At the DFT (PBE) level, HfO6Sr2Ti in No. 225 shows a mean atomic volume of 13.3 A^3/atom.
At the SevenNet-l3i5 (machine-learned potential) level, β-Ge3N4 in No. 176 shows a mean atomic volume of 12.7 A^3/atom.
At the r2SCAN meta-GGA level, AlGaIn2O6 in No. 6 shows a mean atomic volume of 11.2 A^3/atom.
According to DFT (PBEsol), ordered Hf0.5Ti0.5Si2 in No. 38 has a mean atomic volume of 15.0 A^3/atom.
At the PET-MAD-S 1.6 (machine-learned potential) level, O5Ta2 in No. 59 shows a mean atomic volume of 13.8 A^3/atom. Experiment gives O5Ta2 (Pmmm) a volume of 12.73 Å³/atom (diffraction).
At the PET-MAD-S 1.6 (machine-learned potential) level, Al2F9In in No. 164 shows a mean atomic volume of 13.5 A^3/atom.
At the DFT (PBE) level, ordered FeSe0.5Te0.5 in No. 187 shows a mean atomic volume of 17.5 A^3/atom.
According to DFT (PBEsol), CoFe in No. 67 has a mean atomic volume of 10.9 A^3/atom. When CoFe (Pm-3m) is measured, the volume is 11.66 Å³/atom (diffraction).
At the PET-OMat-S (machine-learned potential) level, CoFeNi2V12 in No. 202 shows a mean atomic volume of 12.6 A^3/atom.
According to SevenNet-l3i5+D3(BJ) (machine-learned potential), O3ZnZr in No. 161 has a mean atomic volume of 11.9 A^3/atom.
At the MACE-MPA-0 (machine-learned potential) level, MoN3TiZr in No. 6 shows a mean atomic volume of 10.8 A^3/atom.
According to DFT (PBE), Ni2Pt3Zn in No. 12 has a mean atomic volume of 13.8 A^3/atom.
At the PET-MAD-S 1.6+D3(BJ) (machine-learned potential) level, Al2As2B3P3 in No. 8 shows a mean atomic volume of 15.3 A^3/atom.
At the GFN1-xTB (tight binding) level, 3R-MoS2 (remark: doubtful: it relaxed to a cell whose proportions differ from the given one's by over 8%) shows a mean atomic volume of 17.8 A^3/atom. In experiments on it, the volume is 17.73 Å³/atom (diffraction).
According to DFT (PBEsol), TiPdGe in P-62m has a mean atomic volume of 15.2 A^3/atom. Experiment gives it a volume of 15.52 Å³/atom (293 K, diffraction).
At the EAM (force field) level, TaCu in R-3m shows a mean atomic volume of 14.3 A^3/atom.
According to DFT (PBE), ordered KBa1.5Sr1.5 in No. 160 has a mean atomic volume of 62.6 A^3/atom.
At the DFT-LDA level, ZrCo6Si5Ge in P6mm shows a mean atomic volume of 11.6 A^3/atom.
At the SevenNet-0 (machine-learned potential) level, Cu2Ga2S3Se in No. 139 shows a mean atomic volume of 17.1 A^3/atom.
According to PBE+D3(BJ), Cd2S5SeTe2Zn6 in No. 35 has a mean atomic volume of 23.5 A^3/atom.
At the DFT (PBEsol) level, Ge2O6Sn in No. 15 shows a mean atomic volume of 13.4 A^3/atom.
According to DFT (PBEsol), layered LiMoO2 in No. 166 has a mean atomic volume of 8.8 A^3/atom.
According to DFT (PBE), zinc-blende AsGa in No. 216 has a mean atomic volume of 23.9 A^3/atom. In the lab, it shows a volume of 22.59 Å³/atom (diffraction).
At the GFN1-xTB (tight binding) level, ordered GaAs0.75P0.25 in No. 215 shows a mean atomic volume of 23.6 A^3/atom.
According to SevenNet-0+D3(BJ) (machine-learned potential), Bi2Sb4Se2Te7 in No. 8 has a mean atomic volume of 30.9 A^3/atom.
According to DFT (PBEsol), Ga2Al2As3P in Fmm2 has a mean atomic volume of 22.1 A^3/atom.
At the PET-MAD-S 1.6 (machine-learned potential) level, orthorhombic Ag2Se shows a mean atomic volume of 20.1 A^3/atom. As measured, it has a volume of 19.80 Å³/atom (diffraction).
At the DFT (PBEsol) level, AgBiO2 in No. 12 shows a mean atomic volume of 18.0 A^3/atom.
According to DFT (PBE), Ba2Hf4O12SnSr in No. 139 has a mean atomic volume of 14.5 A^3/atom.
At the PET-MAD-S 1.6 (machine-learned potential) level, ordered Sn0.5Si0.5O2 in No. 31 shows a mean atomic volume of 9.9 A^3/atom.
According to DFT (PBEsol), BiNaSe2 in No. 160 has a mean atomic volume of 33.4 A^3/atom.
According to PBE+D3(BJ), NdOI in P4/nmm has a mean atomic volume of 24.3 A^3/atom.